DFT results

GLLB-SC gives O₈Si₃Zr in Fmm2 an electron effective mass of 0.97 m_e.
PBEsol predicts that Hg3PSb in Pmm2 has an electronic DOS in a window of about ±0.2 eV centered on the Fermi energy of 0.348 states/eV per atom.
PBE gives Co₅HfPr in P6₃/mmc a ΔHf of -0.13 eV per atom.
PBE predicts that AuInPd₂ in Fm3̄m has an electronic DOS in a window of about ±0.2 eV centered on the Fermi energy of 0.368 states/eV per atom and a mean Fermi speed of 9.256 10⁵ m/s.
PBE predicts that marshite (CuI) (under 8 GPa) (remark: without LO-TO splitting) has a maximum zone-center phonon frequency (no LO-TO splitting) of 178 cm^-1. When CuI (zinc blende (gamma), F-43m) at ambient pressure is measured, the highest zone-centre phonon is 133.3 cm⁻¹ (single crystal, 10 K, first-order Raman scattering).
RPBE predicts that 3C-AlN (-1% uniaxial strain parallel to [001]) has a strain energy per atom of 0.588 meV/atom and a uniaxial normal stress (compression negative) of -1.754 GPa.
revPBE gives face-centered cubic Ti a compression modulus of 105 GPa. Experiment gives Ti (α, P63/mmc) a bulk modulus of 108.4 GPa.
PBE gives Fe₃Ni₅Zn₂ in P4/mmm a volume per atom of 11.6 A^3/atom.
MEAM (force field) predicts that MnFeNi in P3m1 (-2.25% uniaxial strain along [0001], other dimensions held) has a strain energy per atom of 5.176 meV/atom and a uniaxial normal stress (compression negative) of -6.446 GPa.
r²SCAN gives Al₂GaN₃ in C222 a hole effective mass mh* harmonically averaged over directions of 0.639 m_e.
PET-OMAD-S (machine-learned potential) predicts that Ge₄SSe₃ in P4/mmm has a G_Hill of 31.58 GPa, an E_Hill of 81.35 GPa, a second-order elastic constant C11 of 105.9 GPa, a second-order elastic constant C12 of 71.27 GPa, a second-order elastic constant C13 of 13.63 GPa and a second-order elastic constant C33 of 166.7 GPa.
LDA predicts that 4H hexagonal Ag (initial structure: P63/mmc) has an electronic DOS in a window of about ±0.2 eV centered on the Fermi energy of 0.264 states/eV per atom, a G_Hill of 38.54 GPa, an E_Hill of 105.6 GPa, an energy relative to fcc of 2.77 meV/atom, a Poisson's ratio νH in the Hill approximation of 0.370 and a longitudinal sound speed in the polycrystalline material of 4.121 km s⁻¹. In the lab, Ag (Fm-3m) shows a shear modulus of 29 GPa (polycrystal, cast block, average over directions, torsion) and a longitudinal speed of sound of 3704 m/s (293 K). In the lab, Ag (fcc, Fm-3m) shows a Young's modulus of 75.8 GPa (average) and a Poisson's ratio of 0.367.
non-SCC DFTB (tight binding) predicts that O₂Si in I4̄ ((110) plane strained biaxially by +0.75%) (remark: doubtful) has a strain energy per atom of 0.351 meV/atom and an average in-plane stress (σxx + σyy)/2 (tensile > 0) of 0.509 GPa.
PBEsol predicts that Fe₂MnNi₃ in Pmmm ((100) plane strained biaxially by -1.5%) has a lattice parameter a of 2.471 Å, a lattice constant b of 3.494 Å, a c lattice constant of 7.263 Å, a density ρ of 9.077 g/cm3, a ⟨dNN⟩ of 2.418 Å and a shortest center-to-vertex distance in the Mn coordination polyhedron of 2.422 Å.
PBEsol gives AlInO₃ in R3m ((112̄0) plane strained biaxially by -2%) a lowest Γ-point phonon frequency excluding acoustic modes (imaginary reported as negative) of 182.1 cm^-1, an orientationally averaged electronic relative permittivity εr,∞ of 3.974 and a direction-averaged n(0) of 1.993.
optB86b-vdW predicts that fluorite-type CoSi2 in Fm-3m has a volume per atom of 12.7 A^3/atom. Experimentally, it has a volume of 12.87 Å³/atom (diffraction).